First-principles data

Within DFT-LDA, a Rh-on-Co substitution (Rh_Co) in XA-type Fe2CoSi (1 in 8) (remark: doubtful: it includes the strain energy of another functional's geometry) is found to have a substitutional energy of 0.2 eV. Zr4Ir4Si3Ge (Pm) was studied in r2SCAN meta-GGA, where its computed Eg equals 0.0 eV. Within BEEF-vdW, an ultrathin sheet of PtSSe (P-3m1, no. 164) (1 layer) (remark: doubtful) is found to have an ionization potential (IP) of 6.7 eV. Within HSE06 hybrid DFT, the (10-10) surface of Be3ZnCd2Se3Te3 (P31m) (18.3 Å film) is found to have an electron affinity of 3.3 eV. Within BEEF-vdW, Ca2RuRhO6 (C2/m) is found to have a density of states within about 0.2 eV of the Fermi energy of 0.627 states/eV per atom, a spin polarization near the Fermi level of -16.74 % and a maximum site-projected spin moment of 0.242 μB. PbPtF6 (lead platinum fluoride) (R-3m, no. 166) was studied in SevenNet-0 (machine-learned potential), where its cell volume per atom equals 14 Å³ per atom. Within DFT-LDA, an ultrathin sheet of ThOHCl (R-3m, no. 166) (3 layers) is found to have an ionization potential (IP) of 7.8 eV. An ultrathin sheet of InSbSe3 (P3m1, no. 156) (2 layers) was studied in DFT-LDA (remark: doubtful), where its ionization potential (IP) equals 5.0 eV. Within r²SCAN+rVV10, an ultrathin sheet of SnAsTe3 (R3m, no. 160) (1 layer) is found to have an E_f of 0.0 eV/atom. Within HISS, the (10-10) face of MgCdZnSe3 (magnesium cadmium zinc selenide) (P63mc, no. 186) (7.2 Å film) (remark: doubtful: it includes the strain energy of another functional's geometry) is found to have a surface energy per unit area of 0.4 J m-2. The (10-11) face of ilmenite-type ZnSnO3 (R-3, no. 148) (13.1 Å film) was studied in HISS, where its computed Eg equals 3.9 eV. Experiment gives bulk ZnSnO3 (R-3) an optical gap of 3.7 eV (at an unstated temperature, by optical absorption). Within MS-B86bl, a C-on-N substitution (C_N) in MgTaN2 (magnesium tantalum nitride) (I41/amd, no. 141) (1 in 16) (remark: doubtful: it includes the strain energy of another functional's geometry) is found to have a substitutional energy of 1.8 eV. Within HSE06 hybrid DFT, the (11-20) face of Sr-Rh-Zn compound Sr2RhZn (R3m, no. 160) (6.5 Å film) is found to have a computed Eg of 0.0 eV. Within r2SCAN meta-GGA, a neutral N vacancy (V_N) (next to 6 Hf) in Hf6TiN7 (hafnium titanium nitride) (R-3, no. 148) (28-atom cell) is found to have an average outward relaxation of the first-neighbor shell around the defect of 0.015 Å and a maximum change in position of a host atom of 0.033 Å. PtTa2S6 (platinum tantalum sulfide) (C2/m, no. 12) was studied in SCAN+rVV10, where its density of states within about 0.2 eV of the Fermi energy equals 0.112 states/eV per atom. Within rSCAN, the (10-10) face of CsC8 (cesium carbide) (P6/mmm, no. 191) (17.2 Å film) is found to have an E_vac − EF of 2.9 eV. Within r2SCAN meta-GGA, Ge3Ga2Si31 (Cm) (close pair) (remark: doubtful) is found to have an energy change ΔE on forming the pair from isolated defects of 0.067 eV. Within DFT (PBEsol), a neutral Pd-on-Sn antisite (site 2 of 2) in TiPd12Sn3 (P4/mmm) (32-atom cell, from the pure elements) is found to have a formation energy of 2.1 eV. Mg6In2N (magnesium indium nitride) (Fm-3m, no. 225) was studied in optB86b-vdW (remark: doubtful: it includes the strain energy of another functional's geometry), where its E_f equals -0.3 eV/atom. Within PET-MAD-S 1.6 (machine-learned potential), the (100) face of ordered HgS0.4Se0.4Te0.2 (I-4m2, no. 119) (6.5 Å film) is found to have a surface energy per unit area of 0.2 J m-2. A Cu-on-As substitution (Cu_As) (8-fold site) in NbAs2 (niobium arsenide) (C2/m, no. 12) (1 in 24) was studied in r2SCAN meta-GGA, where its substitutional energy equals 2.6 eV. The (0001) face of Ru-Rh compound RuRh3 (P63/mmc, no. 194) (4.3 Å film) was studied in r²SCAN+SOC, where its computed Eg equals 0.0 eV. Within rev-vdW-DF2, a S-on-O substitution (S_O) (next to 1 Si) in Ba3SiO5 (I4/mcm, no. 140) (1 in 20) is found to have a computed largest energy gap near the Fermi level of 3.430 eV and a computed energy separation between the highest filled and lowest empty states of 3.430 eV. The (100) face of Co-Ni-Cu compound Co3NiCu3 (I4mm, no. 107) (3.7 Å film) was studied in DFT (PBEsol), where its E_vac − EF equals 4.5 eV.